Computed values

crystal  space group  case  functional  remark  result  experiment
layered hexagonal AlN  P63/mmc  -  HSE06@PBE  -  computed electronic band gap 4.5 eV  AlN (phase not stated): band gap = 5.9 eV (298 K, listed as indirect)
Fe2Co2Ni  C2/m  (001) facet, 16.4 Å slab  vdW-DF-C09  -  density of states within about 0.2 eV of the Fermi energy 1.074 states/eV per atom; spin polarization P close to the Fermi level -66.63 %; largest single-site spin moment (m_max) 3.017 Bohr magnetons  -
Cd2SeTe  R3m  (11-20) surface, 9.1 Å film  HSE06@PBE  -  electron affinity χ 4.0 eV  -
ordered Sn0.5Ge0.5S  Pmc21  2D sheet, 3 monolayers  HSE06@PBE  doubtful  IP 4.3 eV  -
tetragonal BiOBr  -  2D sheet, 1-layer  PBEsol+D3  -  electron affinity χ 4.9 eV  -
ordered Sn0.2Ge0.8S1.4Se0.6  -  2D sheet  PBE  doubtful  electron affinity χ 5.6 eV  -
monoclinic ZrO2  P21/c  -  HSEsol  -  computed electronic band gap 5.1 eV  band gap = 5.5 eV
TaC  P63mc  B_{C} defect (site 1 of 2), sublattice concentration 1/16  PET-OMat-S (machine-learned potential)  -  substitutional energy 1.1 eV  -
BaCuTeF  P4/nmm  (100) surface, 8.6 Å film  SevenNet-l3i5 (machine-learned potential)  -  surface energy 0.2 J/m2  -
ScGaAlN3  I4mm  (110) facet, 8.6 Å slab  SCAN  doubtful: it includes the strain energy of another functional's geometry  surface energy 1.0 J/m2  -
ZrPtP2F2  Pm  sheet, 1 layer  rev-vdW-DF2  doubtful  work function 5.0 eV  -
ordered InTe0.25Se0.5S0.25  Cm  -  r2SCAN+D3(BJ)  -  E_form -0.6 eV per atom  -
YAs  -  (001) film, about 12 Å thick, with La for the outermost Y  PBE  -  work function 3.3 eV  -
ordered AlSb0.75As0.25  P-43m  -  PBE  -  B0 53 GPa  -
CuPt-ordered Ga0.5Al0.5As  R3m  (11-20) facet, 10.0 Å slab  revPBE+D3(BJ)  -  electron affinity χ 4.1 eV  -
Y2CH2  P-3m1  B_{C} defect, sublattice concentration 1/6  PBEsol  -  density of states within about 0.4 eV of the Fermi energy 0.347 states/eV per atom  -
Hf3S5Se  -  As_{S} defect (site 1 of 2) in a sheet, x_As = 5%  r2SCAN  doubtful  work function 6.4 eV  -
η-carbide-type Zr4Pd2O  -  C_{O} defect, sublattice concentration 1/4  PBEsol  -  density of states within about 0.4 eV of the Fermi energy 0.923 states/eV per atom  -
Co2NiSi6  P-3m1  Si_{Co} (q = 0) defect, periodic cell with 36 atoms  PBEsol  -  average outward breathing displacement of the defect's nearest neighbours 0.132 Å; displacement d_max of the most displaced host atom 0.154 Å  -
ordered Cd0.8Hg0.2S  Cm  Cl_{S} defect (site 3 of 5), sublattice concentration 1/15  PBE  doubtful  total spin moment ms of the cell 0.451 Bohr magnetons; largest single-site spin moment (m_max) 0.029 Bohr magnetons  -
MoSeTe  P-3m1  sheet, 1 layer  PET-OMAD-S (machine-learned potential)  doubtful: it includes the strain energy of another functional's geometry  E_form -0.4 eV per atom  -
CdSb  Pbca  (001) surface, 4.4 Å film  LDA  doubtful: it includes the strain energy of another functional's geometry  surface energy 0.5 J/m2  -
ordered In0.25Al0.75As0.5P0.5  C2  -  r2SCAN  -  computed electronic band gap 1.9 eV  -
ordered Hf0.5Zr0.5S2  I-4m2  (100) facet, 7.6 Å slab  HSE06@PBE  -  computed electronic band gap 1.9 eV  -